First-principles data

Crystal	Symmetry	System	lab value	Theory	Remark	Result
BaLiTeF	P4/nmm	-1.6% biaxial strain in the (110) plane	-	PET-MAD-S 1.6 (machine-learned potential)	-	volume 24 Å³/atom
Sb4S2TeSeI4	Pm	+3.6% shear strain between [010] and [100]	-	PBE+D3(BJ)	-	electron effective mass 0.31 m_e
PdAuSn4Sb4	C222	+1.2% uniaxial strain along [010]	-	PBEsol	-	uniaxial stress, positive in tension 0.863 GPa
monoclinic HfTa3C4	C2/m	(100) biaxial strain, ε = -1%	-	r2SCAN	-	lattice constant a 10.63 Å; lattice constant b 3.153 Å; lattice constant c 5.457 Å; density 14.18 g/cm³; mean distance to the nearest neighbour 2.228 Å; shortest distance from Ta to its first shell of neighbours 2.218 Å
K2NiF4-type dipotassium manganese tetrafluoride	-	uniaxially strained by +1.5% along [110]	-	PBEsol	-	magnetic moment 0.0 μB/atom
hexagonal HfMoN2	P-6m2	-	-	PET-OMAD-S (machine-learned potential)	-	bulk modulus 289 GPa
orthorhombic TaWMo2S8	Imm2	(010) biaxial strain, ε = +2.4%	-	optB88-vdW	-	density of states within about 0.4 eV of the Fermi level 0.207 states/eV per atom
tetragonal Ni2GeSi2	I4/mmm	-	-	optB86b-vdW	-	calculated band gap 0.0 eV
isoferroplatinum (FePt3)	-	-	ordered moment 3.3 μB (Cu3Au type, for Fe, 0 K, saturation moment)	LDA	not the ground state	density of states within about 0.2 eV of the Fermi level 1.191 states/eV per atom; mean Fermi velocity 3.040 10⁵ m/s; spin polarisation near the Fermi level -38.47 %; largest spin moment on one atom 3.170 μB
orthorhombic tantalum(V) oxide	Pmm2	(001) biaxial strain, ε = +1.6%	-	SevenNet-l3i5 (machine-learned potential)	doubtful	energy relative to the unstrained cell 9.041 meV/atom; mean in-plane stress, positive in tension 6.883 GPa
PtPd2Ni3Si3	Amm2	+0.8% biaxial strain in the (010) plane	-	PBE	-	density of states within about 0.2 eV of the Fermi level 0.257 states/eV per atom; energy relative to the unstrained cell 1.043 meV/atom; mean in-plane stress, positive in tension 1.620 GPa
rhombohedral Y2CoAgBi2	R3m	(0001) biaxial strain, ε = -1%	-	rev-vdW-DF2	doubtful: the gap is so narrow that the bands may be crossed or inverted	calculated smallest direct gap 0.065 eV
wurtzite beryllium telluride	-	-	BeTe (F-43m): band gap 2.8 eV (indirect)	HSE06@PBE	-	calculated band gap 2.9 eV
ScNbO4	Cmmm	-	ScNbO4 (P2/c): optical gap 4.8 eV (from a fit with excitons, not a Tauc plot, at room temperature, by diffuse reflectance, on a powder)	PBE	-	calculated smallest direct gap 2.208 eV
tetragonal tellurium(II) iodide	P4_2/mnm	-	-	PBE+D3+SOC	-	calculated band gap 0.2 eV
orthorhombic CsCaI2Br	Pmmm	+2% biaxial strain parallel to (001), zero out-of-plane strain	-	LDA	-	calculated smallest direct gap 3.408 eV